Computed values

| Compound | Space group | System | Theory | Remark | Result | experimental value |
|---|---|---|---|---|---|---|
| chalcopyrite AgGaSe2 | I-42d | - | BLYP | - | calculated energy band gap 0.00 eV | band gap 1.79 eV |
| monoclinic CrCl3 | - | - | rev-vdW-DF2 | - | spin magnetic moment μS on the chromium atom 2.66 Bohr magnetons | CrCl3 (hexagonal): ordered moment 2.7 μB (for Cr, neutron diffraction) |
| rock salt PbSe | Fm-3m | - | PBEsol | - | a 6.100 Å | a = 6.122 Å (cubic) |
| dolerophanite (Cu2O(SO4)) | - | - | r2SCAN | - | a 9.352 Å; lattice parameter b 6.302 Å; c-axis length 7.670 Å; beta 122.55 ° | a = 9.355, b = 6.312, c = 7.628 Å (monoclinic dolerophanite, C2/m setting, x-ray diffraction, on the paper's own axes) |
| Rh2Si | Pnma | - | BLYP | - | volume per atom 14.3 Å^3/atom | - |
| CuHg(SeO3)2 | P21/c | - | B3LYP | it relaxed far from the starting structure | calculated energy band gap 3.86 eV | - |
| bcc W | - | - | BLYP | - | a 3.220 Å | a = 3.165 Å (powder, X-ray diffraction standard value) |
| Hf2SnC MAX phase | P63/mmc | - | r2SCAN+rVV10 | - | a 3.317 Å; c-axis length 14.398 Å | a = 3.3, c = 14.4 Å |
| mullite-type Bi2Fe4O9 | - | - | LDA | - | spin magnetic moment μS on the iron atom 2.91 Bohr magnetons; spin magnetic moment μS on the oxygen atom 0.11 Bohr magnetons | ordered moment 3.52 μB (single crystal, for Fe, 15 K, single-crystal neutron diffraction) |
| SrBi2Nb2O9 | Cmc2_1 | - | r2SCANh | the highest of several in any direction | longitudinal-optical (LO) phonon frequency at the Brillouin zone center 904 1/cm | - |
| layered LiCoO2 | R-3m | on the r2SCAN+U structure | an optimally tuned hybrid | - | calculated direct band gap 2.94 eV | - |
| Nb2AlC MAX phase | - | - | PBE+D3 | - | a 3.084 Å; c-axis length 13.811 Å | a = 3.107, c = 13.888 Å (X-ray diffraction) |
| KIn(TeO3)2 | Pnma | - | optB86b-vdW | - | calculated energy band gap 2.77 eV | - |
| inverse spinel NiFe2O4 | Imma | - | PBEsol, at 300 K with vibrations, on the crystal relaxed again in that | - | volume per atom 9.9 Å^3/atom | - |
| Bi4Si3O12 | I-43d | - | MS2 | - | E_f -2.02 eV atom⁻¹ | - |
| rock salt LiBr | - | - | RPBE | without LO-TO splitting | highest phonon wavenumber at q = 0 (without LO–TO splitting) 105 1/cm | LiBr (Fm-3m): highest zone-centre phonon 171 cm⁻¹ (film, 295 K, far-infrared transmission minimum) |
| ThOSe | P4/nmm | - | r2SCAN0 | - | a 4.024 Å; c-axis length 7.043 Å | a = 4.038, c = 7.03 Å (PbFCl type) |
| gamma-Ge3N4 | - | - | PBE0 | - | incompressibility 260 GPa | bulk modulus 322 GPa (laser ultrasonics) |
| Co2SiO4 | Pnma | - | vdW-DF-cx | in its own antiferromagnetic order | net spin moment 0.00 Bohr magnetons per atom | - |
| rhombohedral Bi2Te3 | R-3m | - | r2SCAN+D3 | - | E_f -0.27 eV atom⁻¹ | formation enthalpy -79.1 kJ/mol, or -0.164 eV per atom (at 298 K, by electromotive force measurements) |
| Ba2SmInTe5 | Cmc2_1 | - | BEEF-vdW | - | a 4.635 Å; lattice parameter b 20.770 Å; c-axis length 14.453 Å | a = 4.535, b = 20.151, c = 14.086 Å (153 K, diffraction, on the paper's own axes) |
| Ba2V4Te3O18 | C2/c | - | PBE | it relaxed far from the starting structure | a 20.656 Å; lattice parameter b 5.812 Å; c-axis length 14.844 Å; beta 99.47 ° | - |
| L12 Cu3Au | - | - | r2SCAN+D4 | - | isotropic shear modulus 54.5 GPa; orientation-averaged Young's modulus 147 GPa; ν_iso 0.354; elastic tensor component C11 210 GPa; elastic tensor component C12 148 GPa; elastic tensor component C13 148 GPa | C11 190.7 GPa (fcc, single crystal, ordered), C12 138.3 GPa (fcc, single crystal, ordered); Cu3Au (fcc, Fm-3m): Young's modulus 114.74 GPa (polycrystal) |
| CaMgSi | Pnma | - | RPBE | - | longitudinal sound speed cl 6.74 km/s; vT 4.20 km/s; T_Debye 479 K | - |